Si2Bi2Se [#11]
functional: r²SCAN+rVV10
average volume per atom: 27.9 A^3/atom

sodium neodymium iridium oxide NaNd2Ir3O11 [#201]
functional: DFT (r2SCAN)
average volume per atom: 12.1 A^3/atom

Mg4SnB2 [Amm2]
functional: DFT (r2SCAN)
average volume per atom: 16.7 A^3/atom

lead magnesium oxide PbMg2O4 [#74]
functional: DFT (r2SCAN)
average volume per atom: 12.0 A^3/atom

titanium sesquioxide [#15]
functional: r²SCAN+U
average volume per atom: 10.9 A^3/atom
expt.: Ti2O3 (R-3c): volume 10.53 Å³/atom (diffraction)

ordered PdSe0.5S0.5 [#132]
functional: r²SCAN+rVV10
average volume per atom: 20.0 A^3/atom

magnesium manganese vanadium oxide Mg7Mn2V3O12 [#2]
functional: r²SCAN+U
average volume per atom: 9.8 A^3/atom

MnTiTe2 [Pbcn]
functional: HSE06+D3
average volume per atom: 23.0 A^3/atom

GeSb4Se4 [#164]
functional: r²SCAN+D4
average volume per atom: 27.5 A^3/atom

nickel platinum sulfide NiPtS2 [#53]
functional: r²SCAN+rVV10
average volume per atom: 16.9 A^3/atom

CoRuBO5 [C2/c]
functional: r²SCAN+U
average volume per atom: 9.6 A^3/atom

chalcopyrite NaPN2
functional: DFT (r2SCAN)
average volume per atom: 10.7 A^3/atom
expt.: volume 10.78 Å³/atom (diffraction)

CaC2As2 [#160]
functional: DFT (r2SCAN)
average volume per atom: 19.2 A^3/atom

palladium silicide PdSi6 [#63]
functional: DFT (r2SCAN)
average volume per atom: 20.6 A^3/atom

strontium nickel carbide SrNi2C2 [#65]
functional: DFT (r2SCAN)
average volume per atom: 15.6 A^3/atom

AuNbS2 [P63/mmc], no spin
functional: r²SCAN+rVV10
average volume per atom: 18.5 A^3/atom

Cu2Hg2O5 [I41/a]
functional: r²SCAN+rVV10
average volume per atom: 12.9 A^3/atom

Nb3V2O8 [P-1]
functional: DFT (r2SCAN)
average volume per atom: 11.2 A^3/atom

bismuth trioxide [#146]
functional: DFT (r2SCAN)
average volume per atom: 19.1 A^3/atom
expt.: Bi2O3 (P-421c): volume 16.88 Å³/atom (diffraction)

Hf2GeN4 [#11]
functional: DFT (r2SCAN)
average volume per atom: 12.4 A^3/atom

silver indium hafnium oxide Ag3InHfO5 [#157]
functional: DFT (r2SCAN)
average volume per atom: 15.0 A^3/atom

bismuth gallium oxide BiGaO3 [#99]
functional: DFT (r2SCAN)
average volume per atom: 12.8 A^3/atom

ReMnGe2 [P21/m]
functional: DFT (r2SCAN)
average volume per atom: 15.4 A^3/atom

tin carbide Sn4C [#164]
functional: DFT (r2SCAN)
average volume per atom: 31.5 A^3/atom

niobium rhodium boride Nb2Rh2B3 [#12]
functional: DFT (r2SCAN)
average volume per atom: 11.4 A^3/atom

manganese palladium germanide MnPdGe2 [#12]
functional: DFT (r2SCAN)
average volume per atom: 16.2 A^3/atom

Sn2Ti9Si2C6 [#166]
functional: DFT (r2SCAN)
average volume per atom: 13.5 A^3/atom

Mn2InTiTe5 [Cmcm]
functional: r²SCAN+rVV10
average volume per atom: 26.6 A^3/atom

niobium selenide Nb2Se5 [#166]
functional: r²SCAN+rVV10
average volume per atom: 22.1 A^3/atom

zinc iron scandium oxide Zn5FeScO8 [#160]
functional: r²SCAN+U
average volume per atom: 11.7 A^3/atom

B2O2S [#4]
functional: r²SCAN+rVV10
average volume per atom: 14.5 A^3/atom

tungsten telluride W3Te2 [#11], without spin polarization
functional: r²SCAN+rVV10
average volume per atom: 22.4 A^3/atom